Computed values

Compound	Space group	Case	Method	Remark	Result	experiment
Fe5CoSn2	Amm2	-	r2SCAN	-	enthalpy of formation 0.06 eV atom⁻¹	-
SrSn2	R-3m	-	r2SCAN+rVV10	-	enthalpy of formation -0.62 eV atom⁻¹	-
SiP2ON4	P21	no spin	r2SCAN+rVV10	-	ρ 2.98 g/cm^3; E_coh per atom 5.19 eV atom⁻¹	-
Cu3ZnO4	P-4m2	-	r2SCAN	-	ρ 6.03 g/cm^3; energy above the convex hull of competing phases 31 meV per atom; E_coh per atom 4.02 eV atom⁻¹	-
NbMn6Os3	R32	-	r2SCAN	-	max. atomic moment 3.89 Bohr magnetons; magnetisation μ0M 0.03 T; absolute DOS spin polarization at EF 15 %; FM stabilisation energy against the most favourable competing order -185.3 meV per magnetic atom	-
GaSnF7	C2221	-	r2SCAN+U+rVV10	-	calculated direct gap Eg^dir 4.85 eV	-
Li2AgBi	Pnma	-	r2SCAN+D4	-	bulk elastic modulus 39 GPa	-
Si3BP5	P1	-	r2SCAN+rVV10	-	ρ 2.66 g/cm^3; energy above the convex hull of competing phases 96 meV per atom; E_coh per atom 4.42 eV atom⁻¹	-
CaAs2Se4	R-3m	-	r2SCAN	-	total magnetic moment per atom 0.00 Bohr magnetons per atom	-
BaTi2O4	P-1	-	r2SCAN+U	-	calculated direct gap Eg^dir 1.29 eV	-
LiCr5Si8O24	C2	-	r2SCAN+U+rVV10	-	ρ 3.60 g/cm^3; energy above the convex hull of competing phases 71 meV per atom	-
Sr2NiGa5Si	Pma2	-	r2SCAN	-	cell volume per atom 20.9 Å³ per atom	-
ZnSc2S4	Fd-3m	element: Zn	r2SCAN, with a core hole	-	average Zn 2p3/2 core-electron binding energy (CEBE) in the core-hole approach 1021.07 eV; range of Zn 2p3/2 core-level binding energies across sites 0.00 eV	-
Ca7Ru2O12	R32	-	r2SCAN	-	bulk elastic modulus 107 GPa	-
ScCrTaO7	P-3m1	-	r2SCAN+rVV10	-	cell volume per atom 14.3 Å³ per atom	-
FeAlB	Cmcm	j: 0.4, double counting: fixed, bands: r2scan, kelvin: 600	r2SCAN+DMFT at 600 K with J = 0.4 eV and a fixed double counting, paramagnetic	-	band gap of the paramagnetic state from DMFT 0.0 eV; largest long-time local moment (z component, paramagnetic DMFT) 0.40 Bohr magnetons; largest DMFT instantaneous on-site magnetic moment (z component) 1.60 Bohr magnetons	-
SrTaO3(SO4)	R-3m	-	r2SCAN	the magnetic order is undecided	total magnetic moment per atom 0.10 Bohr magnetons per atom	-
ruthenium trioxide	P21/c	-	r2SCAN+rVV10	-	enthalpy of formation -0.82 eV atom⁻¹	-
monoclinic silver orthovanadate	-	-	r2SCAN	-	cell volume per atom 14.5 Å³ per atom	volume 14.58 Å³/atom (100 K, diffraction)
MoGaAs	Fdd2	-	r2SCAN	-	total magnetic moment per atom 0.00 Bohr magnetons per atom	-
Ba2ReO4	I4/mmm	-	HSE06	-	enthalpy of formation -2.32 eV atom⁻¹	-
Ca2La3Ge5	Cmcm	-	r2SCAN	the magnetic order is undecided	max. atomic moment 0.05 Bohr magnetons; magnetisation μ0M 0.01 T; absolute DOS spin polarization at EF 5 %	-
spinel magnesium thiochromite	-	-	r2SCAN	-	bulk elastic modulus 88 GPa	-
MgBeC	P63/mmc	-	a learned potential, on a structure that the potential relaxed and DFT didn't	-	volume after relaxation with a machine-learning interatomic potential instead of DFT 9.42 Å³ per atom; MLIP formation energy (MLIP-relaxed structure, no DFT relaxation) -0.015 eV atom⁻¹; ΔE_MLIP vs. competing phases (MLIP-relaxed, not DFT-relaxed) 160 meV per atom	-